First-principles data

Ge2 O6 Sn1 in C222, #21, 8 GPa
functional: DFT-HSE06
calculated band gap E<sub>g</sub>: 3.1 eV

Nb1 S1 Se1 in P-6m2, #187, +1.5% isotropic strain within the (0001) plane
functional: vdW-DF2
calculated band gap E<sub>g</sub>: 0.0 eV

AlN in F-43m
functional: PW91
calculated band gap E<sub>g</sub>: 3.3 eV
experiment: band gap = 5.34 eV (zinc blende, indirect)

BO2N, sheet, -1% uniaxial strain in its plane, at right angles to a shortest lattice vector
functional: rev-vdW-DF2
calculated band gap E<sub>g</sub>: 0.3 eV

ordered PbZr<sub>0.5</sub>Ti<sub>0.5</sub>O<sub>3</sub> in P4/mmm, #123
functional: PBE0
calculated band gap E<sub>g</sub>: 4.1 eV

Al1 Ga5 N5 P1 in Cm, #8, uniaxially strained by +1% along [010]
functional: DFT-PBE
calculated band gap E<sub>g</sub>: 0.0 eV

VS<sub>2</sub> (vanadium disulfide), atomically thin sheet, keeping the NbS<sub>2</sub> lattice
functional: DFT-r2SCAN
remark: doubtful: the gap is so narrow that the bands may be crossed or inverted
calculated band gap E<sub>g</sub>: 0.0 eV

2H-silicon carbide in P6<sub>3</sub>mc, #186, +1.6% isotropic strain within the (10-10) plane
functional: GW (G0W0@PBE)
calculated band gap E<sub>g</sub>: 3.0 eV
experiment: unstrained SiC (2H, P63mc): band gap = 3.2 eV

wurtzite boron phosphide in P6<sub>3</sub>mc, #186
functional: GW (G0W0@PBE)
calculated band gap E<sub>g</sub>: 1.6 eV
experiment: BP (zincblende, F-43m): band gap = 2.1 eV (300 K)

Al2PSb in P-4m2, +3.6% shear strain between [110] and [001]
functional: r2SCAN+D3(BJ)
calculated band gap E<sub>g</sub>: 0.9 eV

Cd1 Pb1 Te2 in P3m1, #156, 1 GPa
functional: DFT-HSE06
calculated band gap E<sub>g</sub>: 0.9 eV

Hf1 O6 Pb1 Sr2 in Fm-3m, #225
functional: PW91
calculated band gap E<sub>g</sub>: 2.4 eV

Ca3Ti2SnO9 in P4/mmm, on the lattice of Pb3Ti2SnO9
functional: PBE0
calculated band gap E<sub>g</sub>: 3.9 eV

Au1 Cl6 Cs2 P1 in P4/mmm, #123
functional: DFT (LDA)
calculated band gap E<sub>g</sub>: 0.0 eV

titanium dioxide-II
functional: PBE+U
calculated band gap E<sub>g</sub>: 2.9 eV
experiment: TiO2 (Pbcn): band gap = 3.18 eV (powder, nanostructure, valence-loss EELS and UV-VIS diffuse reflectance)

Pb2SeCTe5 in P3m1, on the lattice of Ge2SeCTe5
functional: optB88-vdW
calculated band gap E<sub>g</sub>: 0.0 eV

Os1 S1 Sb1 in P2<sub>1</sub>/c, #14, uniaxially strained by +3% along [100]
functional: revTPSS
calculated band gap E<sub>g</sub>: 1.1 eV
experiment: unstrained Os1 S1 Sb1 (P21/c): band gap = 1.2 eV (powder, 300 K, handbook value)

BiNbO<sub>4</sub> (bismuth niobate) in Cmmm, #65
functional: GW (G0W0@PBE)
calculated band gap E<sub>g</sub>: 2.1 eV
experiment: BiNbO4 (phase not stated): band gap = 2.6 eV

CuPt-ordered GaAlAs2 in R3m, at 2 GPa
functional: PBE0@PBE
calculated band gap E<sub>g</sub>: 2.4 eV

Mg2CdIn2SiO8 in Cm
functional: PBE0@PBE
calculated band gap E<sub>g</sub>: 3.7 eV

ordered In<sub>0.25</sub>Ga<sub>0.75</sub>Se in P3m1, #156
functional: PBE+D3(BJ)
calculated band gap E<sub>g</sub>: 0.5 eV

Ag1 Hf1 Ti1 in I4mm, #107
functional: DFT-PBEsol
calculated band gap E<sub>g</sub>: 0.0 eV

Ga2PAs in P3m1, on the lattice of In2PAs
functional: HSE06+D3(BJ)
calculated band gap E<sub>g</sub>: 0.2 eV
experiment: unstrained GaP0.5As0.5 (alloy, F-43m): band gap = 2.05 eV

ordered W<sub>0.5</sub>Mo<sub>0.5</sub>SSe in P-6m2, #187, +3% isotropic strain within the (0001) plane
functional: DFT (LDA)
remark: doubtful: the gap is so narrow that the bands may be crossed or inverted
calculated band gap E<sub>g</sub>: 0.1 eV
experiment: W0.5Mo0.5SSe (alloy, P63/mmc): optical gap = 1.74 eV (nanostructure, UV-Vis absorbance)